Calculated properties

Within HSEsol, orthorhombic antimony trisulfide is found to have a Debye temperature of 218 K. In experiments on it, the Debye temperature is 310 K (orthorhombic).

zinc-blende mercury selenide was studied in BLYP, where its TO phonon at Γ equals 96.3 cm⁻¹. When it is measured, the zone-centre TO phonon is 121 cm⁻¹ (cubic).

calcite-type manganese carbonate was studied in HSE06, where its elastic constant C33 equals 124 GPa, its elastic constant C44 equals 40.2 GPa and its elastic constant C66 equals 60.6 GPa. Measurements on it find a C33 of 133 GPa (Brillouin scattering), a C44 of 44.5 GPa (Brillouin scattering) and a C66 of 66 GPa (Brillouin scattering).

Within HSEsol, cubic rhodium (space group Fm-3m) is found to have a bulk modulus of 322 GPa. In the lab, Rh (Fm-3m) shows a bulk modulus of 270.4 GPa (300 K).

Within r2SCANh, monoclinic gallium oxide is found to have a calculated least direct gap of 4.05 eV. Experimentally, it has a smallest direct gap of 4.9 eV (β, ARPES).

Within LAK, Heusler Ni2ZrAl is found to have a spin moment of Ni of 0.61 μB.

Within BEEF-vdW, O3-LiVO2 is found to have a calculated band gap of 0.0 eV.

Within vdW-DF3-opt2, orthorhombic barium zinc fluoride (space group Cmc2_1) is found to have a formation energy of -3.3 eV/atom.

Within HSE06, niobium tin carbide MAX phase (space group P6_3/mmc) is found to have an isotropic shear modulus of 94.3 GPa, an isotropic Young's modulus of 241 GPa, an isotropic Poisson's ratio of 0.279, an elastic constant C11 of 286 GPa, an elastic constant C12 of 109 GPa and an elastic constant C13 of 141 GPa. Measurements on it find a Young's modulus of 216 GPa (211 MAX phase).

Within BLYP, C40 TaSi2 (space group P6422) is found to have a formation energy of -0.1 eV/atom. When TaSi2 (P6422) is measured, the formation enthalpy is -119.3 kJ/mol (298 K).

Within rev-vdW-DF2, long-period superstructure ε-Cu3Sn is found to have a volume of 14 Å³/atom. In the lab, it shows a volume of 14.27 Å³/atom (293 K, diffraction).

alpha-magnesium hydride was studied in vdW-DF3-opt2, where its formation energy equals -0.3 eV/atom. In experiments on it, the formation enthalpy is -0.257 eV/atom (rutile type, 298 K).

hexagonal barium hexaferrite (space group P6_3/mmc) was studied in revPBE, where its spin moment of Fe equals 3.62 μB and its spin moment of O equals 0.41 μB. When it is measured, the ordered moment is 4.27 μB (single crystal, for Fe, 4 K, single-crystal neutron diffraction).

Within HSE06, monoclinic violet tungsten oxide (space group P2/m) is found to have a formation energy of -2.1 eV/atom. As measured, W18O49 (P2/m) has a formation enthalpy of -13800 kJ/mol, or -2.13 eV/atom (monoclinic).

Within HSE06+D3, CrAs (space group Pnma) is found to have a volume of 16 Å³/atom. As measured, it has a volume of 15.57 Å³/atom (diffraction).

Within revPBE, tetragonal potassium superoxide (space group I4/mmm) is found to have a calculated band gap of 0.0 eV.

diamond cubic Si (space group Fd-3m) (on the r2SCAN+rVV10 structure) was studied in r2SCAN (remark: of the electrons alone, at long wavelengths), where its refractive index equals 3.42 and its birefringence equals 0.000. In the lab, Si (Fd-3m) shows a refractive index of 3.49 (median index).

Within HSE06, LiH (space group Fm-3m) (on the r2SCAN structure) (remark: on the structure from r²SCAN) is found to have an electronic permittivity of 3.97. Experiment gives it an electronic permittivity of 3.61.

monoclinic KSb (space group P2_1/c) was studied in PBEsol, where its volume equals 37 Å³/atom. In experiments on it, the volume is 37.95 Å³/atom (diffraction).

Within vdW-DF-cx, B2 YRh (space group Pm-3m) is found to have a magnetic moment of 0.0 μB/atom.

PbF2 (space group Fm-3m) was studied in r2SCAN0, where its formation energy equals -2.6 eV/atom. Measurements on it find a formation enthalpy of -676.13 kJ/mol (beta).

Within r2SCAN, Na2Ta4O11 (space group R-3c) is found to have a volume of 12 Å³/atom. In the lab, it shows a volume of 11.99 Å³/atom (diffraction).

antifluorite sodium telluride was studied in HSE06+D3, where its formation energy equals -1.1 eV/atom. Measurements on Na2Te (Fm-3m) find a formation enthalpy of -343.2 kJ/mol.

Within r2SCAN+D4, spinel zinc ferrite (space group Fd-3m) (remark: in its own antiferromagnetic order) is found to have a magnetic moment of 0.0 μB/atom.